Computed values

At the SevenNet-l3i5 (machine-learned potential) level, Hg2PF (R3m) shows a volume per atom of 24.8 Å3/atom.
At the DFT (PBEsol) level, Ba3ZrTi2O9 (P4mm) (+1.2% uniaxial strain along [100]) shows a volume per atom of 13.4 Å3/atom.
At the PET-OMAD-S (machine-learned potential) level, Ag1 Br6 In1 K2 (#225) shows a volume per atom of 31.7 Å3/atom.
At the DFT-LDA level, Al5 Mo3 Ru3 (#8) (under biaxial strain of -1.2% in the (001) plane) shows a volume per atom of 14.1 Å3/atom.
According to DFT (PBEsol), I2 Mg4 N1 Sb1 (#119) has a volume per atom of 23.3 Å3/atom.
At the DFT (PBEsol) level, Cd1 Cl3 Cs1 (#166) shows a volume per atom of 29.4 Å3/atom. As measured, Cd1 Cl3 Cs1 (P63/mmc) has a volume of 29.21 Å³/atom (diffraction).
At the DFT (PBE) level, Ag3 Pd1 (#139) (uniaxially strained by -1.5% along [001]) shows a volume per atom of 17.1 Å3/atom.
According to DFT (PBEsol), Hf3 P2 S3 (#189) (uniaxially strained by +2.4% along [112̄0]) has a volume per atom of 18.9 Å3/atom.
According to r²SCAN+rVV10, O6 Sr2 W1 Zn1 (#225) (at a pressure of 8 GPa) has a volume per atom of 12.0 Å3/atom. Experiment gives O6 Sr2 W1 Zn1 (Fm-3m) at ambient pressure a volume of 12.59 Å³/atom (diffraction).
According to PET-MAD-S 1.6 (machine-learned potential), Ge1 Sn1 (#225) has a volume per atom of 23.9 Å3/atom.
At the DFT (PBE) level, As1 Sb3 (#166) shows a volume per atom of 29.8 Å3/atom.
According to SevenNet-0 (machine-learned potential), Ni3 Pd3 Rb4 S8 (#5) (under biaxial strain of +2% in the (001) plane) has a volume per atom of 25.5 Å3/atom.
At the MACE-MPA-0 (machine-learned potential) level, Au1 Na1 Te1 (#194) (uniaxially strained by -0.5% along [0001]) shows a volume per atom of 27.9 Å3/atom. Experimentally, unstrained Au1 Na1 Te1 (P63/mmc) has a volume of 25.54 Å³/atom (diffraction).
At the DFT (PBEsol) level, Al1 N4 Y3 (#221) shows a volume per atom of 13.2 Å3/atom.
At the PET-MAD-S 1.6 (machine-learned potential) level, La1 Pd5 (#191) shows a volume per atom of 18.5 Å3/atom. Measurements on it find a volume of 17.97 Å³/atom (diffraction).
According to DFT (PBE), Li2 Ni1 S4 Ti1 (#10) (remark: doubtful) has a volume per atom of 16.0 Å3/atom.
According to DFT (PBEsol), Ga5 Ge1 Pb2 (#156) has a volume per atom of 24.9 Å3/atom.
At the r²SCAN+D3(BJ) level, MoSSe (P3m1) shows a volume per atom of 19.1 Å3/atom.
According to DFT (PBE), Ca1 Hf2 O6 Sr1 (#123) has a volume per atom of 14.1 Å3/atom.
According to DFT-LDA, CdI2-type HfSe₂ has a volume per atom of 23.2 Å3/atom.
At the PET-OMAD-S (machine-learned potential) level, Li2La2Ti3O10 (I4/mmm) (at 4 GPa) shows a volume per atom of 11.0 Å3/atom.
According to EAM (force field), Au1 Pt1 (#166) has a volume per atom of 17.1 Å3/atom.
At the r2SCAN meta-GGA level, CuAu-type LiBi shows a volume per atom of 23.9 Å3/atom.
At the GFN1-xTB (tight binding) level, Ga8P3NAs4 (R3m) shows a volume per atom of 22.0 Å3/atom.
At the optB86b-vdW level, O2 Tc1 (#136) shows a volume per atom of 10.6 Å3/atom.
At the r²SCAN+rVV10 level, Al1 Ga1 N2 (#156) (under biaxial strain of -3% in the (112̄0) plane) shows a volume per atom of 10.4 Å3/atom.
According to DFT (PBEsol), Cd5 S5 Se1 Zn1 (#156) has a volume per atom of 24.4 Å3/atom.
At the MACE-MPA-0 (machine-learned potential) level, Ge1 O5 W1 (#107) shows a volume per atom of 16.7 Å3/atom.
According to r2SCAN meta-GGA, rutile-type ZrO2 (P42/mnm) has a volume per atom of 12.9 Å3/atom. Measurements on ZrO2 (P21/c) find a volume of 11.70 Å³/atom (diffraction).
According to PET-OMat-S+D3(BJ) (machine-learned potential), Bi2 Na2 S3 Se1 (#44) has a volume per atom of 23.5 Å3/atom.
According to PET-OMAD-S (machine-learned potential), Al1 Hf1 Zr1 (#46) has a volume per atom of 20.1 Å3/atom.
At the DFT-LDA level, InPbTe (R-3m) shows a volume per atom of 35.5 Å3/atom.